Calculated properties

PET-MAD-S 1.6 (machine-learned potential) gives rhombohedral InGaAsN in R3m an average volume per atom of 19 A^3/atom.

WC gives trigonal MgGeN2 in P3m1 an average volume per atom of 12 A^3/atom.

r2SCAN+D3(BJ)-ATM gives chalcopyrite GaCuTe2 in I-42d (-0.8% biaxial strain in the (001) plane) an average volume per atom of 27 A^3/atom.

PET-OMat-S (machine-learned potential) predicts that rhombohedral Al2In3NP4 in R3m has an average volume per atom of 22 A^3/atom.

DFT-LDA predicts that hexagonal ordered W0.5Mo0.5S2 in P-6m2 (+2% biaxial strain in the (0001) plane) has an average volume per atom of 18 A^3/atom.

PET-OMat-S (machine-learned potential) gives GeO2 in P63/mmc an average volume per atom of 21 A^3/atom. As measured, GeO2 (P42/mnm) has a volume of 9.22 Å³/atom (diffraction).

EAM (force field) predicts that AlAg3 in Pm-3m has an average volume per atom of 17 A^3/atom.

MACE-MPA-0+D3(BJ) (machine-learned potential) predicts that monoclinic PtHfSe4 in P2/m has an average volume per atom of 23 A^3/atom.

MACE-MPA-0 (machine-learned potential) predicts that Hg2SeS in P-4m2 has an average volume per atom of 29 A^3/atom.

PBE+U predicts that monoclinic Ni3SrSi4O12 in C2 has an average volume per atom of 11 A^3/atom.

DFT-LDA gives monoclinic Al4Cu in C2/m (at 10 GPa) an average volume per atom of 14 A^3/atom.

PBE+D3(BJ) gives W3MoS8 in Imm2 (-0.8% biaxial strain in the (010) plane) an average volume per atom of 17 A^3/atom.